Simulation summary

With LDA, we obtain for Ba3GeO5 (space group I4/mcm, No. 140) a computed minimum direct band gap of 3.014 eV. Calculations on K2HfF6 (space group C2/c) with rSCAN yield a computed minimum direct band gap of 6.940 eV. Calculations on calcite-type GaBO3 with PBEsol yield a computed minimum direct band gap of 3.737 eV. Calculations on anti-Ruddlesden-Popper Ca4Sb2O (space group I4/mmm) (-2% biaxial strain in the (001) plane) with PBE0@PBE yield a computed minimum direct band gap of 2.612 eV. With PBEsol+D3(BJ), we obtain for In4Ga2P3As3 (space group Cm, No. 8) a computed minimum direct band gap of 0.166 eV. Calculations on WMo3S4Te4 (space group Pm, No. 6) (-3% biaxial strain in the (001) plane) with rev-vdW-DF2 yield a computed minimum direct band gap of 0.872 eV. Calculations on barium tin oxide (BaSnO3) (space group Cmmm, No. 65) (on the lattice of PbSnO3) with PBE0@PBE yield a computed minimum direct band gap of 3.386 eV. Experiment gives unstrained BaSnO3 (cubic perovskite, Pm-3m) a smallest direct gap of 3.57 eV (single crystal, 300 K, STEM-EELS). With HSE06, we obtain for titanium tin sulfide (TiSn2S6) (space group P-3m1, No. 164) (on the lattice of TiSn2Se6) a computed minimum direct band gap of 1.402 eV. With HSE06, we obtain for wurtzite BeO (space group P6_3mc, No. 186) (+2.4% biaxial strain in the (10-10) plane, other dimensions held) a computed minimum direct band gap of 8.920 eV. When unstrained BeO (P63mc) is measured, the band gap is 10.6 eV. Calculations on anatase TiO2 (space group I4_1/amd, No. 141) with HSE06 yield a computed minimum direct band gap of 4.008 eV. When it is measured, the smallest direct gap is 3.5 eV (anatase). Calculations on a sheet of Mo2SSe3 (+2% uniaxial strain in its plane, at right angles to a shortest lattice vector, other dimensions held) with GFN1-xTB (tight binding) yield a computed minimum direct band gap of 1.230 eV. With HSE06@PBE, we obtain for ordered Sn0.5Si0.5O2 (space group P2_1/c, No. 14) a computed minimum direct band gap of 3.851 eV.